Computed values

Within PET-OMat-S (machine-learned potential), Co₄C₂AsCl (P6̄m2, no. 187) (at a pressure of 2 GPa) is found to have a volume of 10.9 Å³ per atom. Within PET-MAD-S 1.6 (machine-learned potential), TiTa (R3̄m, no. 166) is found to have a volume of 18.1 Å³ per atom. ZrSi₂O₆ (C222, no. 21) (at a pressure of 3 GPa) was studied in r2SCAN+D3(BJ)-ATM, where its volume equals 16.5 Å³ per atom. Within DFT-LDA, PbCdSeTe (R3m, no. 160) (uniaxial strain ε = +1.5% along [112̄0]) is found to have a volume of 26.9 Å³ per atom. Within r²SCAN, ordered Al₀.₇₅In₀.₂₅N (Cm, no. 8) is found to have a volume of 11.6 Å³ per atom. Within GGA-PBEsol, ordered Si₀.₈₇₅Ge₀.₁₂₅ (P4̄3m, no. 215) (-1.2% (001) biaxial strain) is found to have a volume of 20.1 Å³ per atom. Ga3AsSb2 (P3m1) (+2% biaxial strain in the (0001) plane) was studied in r²SCAN, where its volume equals 27.7 Å³ per atom. anatase titania (uniaxial strain ε = -2.4% along [001]) was studied in Buckingham (force field), where its volume equals 11.2 Å³ per atom. When unstrained TiO2 (I41/amd) is measured, the volume is 11.37 Å³/atom (298 K, diffraction). Pt₁₀Zn₃Sn₃ (Amm2, no. 38) was studied in SevenNet-0 (machine-learned potential), where its volume equals 16.5 Å³ per atom. rutile WO2 (P42/mnm) was studied in GGA-PBEsol, where its volume equals 10.9 Å³ per atom. As measured, WO2 (P21/c) has a volume of 11.09 Å³/atom (diffraction). GeBi₂S₂Te₂ (I4̄m2, no. 119) (at a pressure of 6 GPa) was studied in r²SCAN, where its volume equals 27.1 Å³ per atom. Within GGA-PBEsol, ZrN (P63/mmc) is found to have a volume of 11.7 Å³ per atom. When ZrN (Fm-3m) is measured, the volume is 11.99 Å³/atom (diffraction). ordered In₀.₅Ga₀.₅P (P3m1, no. 156) (-3% (0001) biaxial strain) was studied in GGA-PBEsol, where its volume equals 21.7 Å³ per atom. potassium tetrafluoroindate (KInF₄) (I4/mcm, no. 140) was studied in GGA-PBE, where its volume equals 15.1 Å³ per atom. Within PET-MAD-S 1.6 (machine-learned potential), ZnAl₂P₂I₂ (P1, no. 1) is found to have a volume of 27.5 Å³ per atom. Within GGA-PBEsol, PbWO₅ (Pm, no. 6) is found to have a volume of 13.8 Å³ per atom. Within PBE+D3, ordered In₀.₅Ga₀.₅Te (P6̄m2, no. 187) is found to have a volume of 33.4 Å³ per atom. Within GGA-PBEsol, 4H-silicon carbide (P63mc before relaxation) is found to have a volume of 10.4 Å³ per atom. As measured, SiC (24-layer polytype, R3m) has a volume of 10.37 Å³/atom (diffraction). Within GGA-PBEsol, ordered Ga₀.₅Al₀.₅N (R3m, no. 160) (uniaxial strain ε = +0.75% along [112̄0]) is found to have a volume of 11.0 Å³ per atom. CuIn₂GeO₆ (P6̄m2, no. 187) (+2.4% (0001) biaxial strain) was studied in GGA-PBEsol, where its volume equals 11.9 Å³ per atom. Within GGA-PBEsol, PbSnO₂Se (I4mm, no. 107) is found to have a volume of 17.5 Å³ per atom. Sc₅InN₆ (C2/m, no. 12) was studied in GGA-PBEsol, where its volume equals 11.4 Å³ per atom. Within rigid-ion Morse (force field), Mg₂ZnO₃ (P6̄m2, no. 187) (uniaxial strain ε = -1.2% along [11̄00]) is found to have a volume of 11.1 Å³ per atom. Cd₂ZnS₃ (Imm2, no. 44) was studied in DFT-LDA, where its volume equals 22.3 Å³ per atom.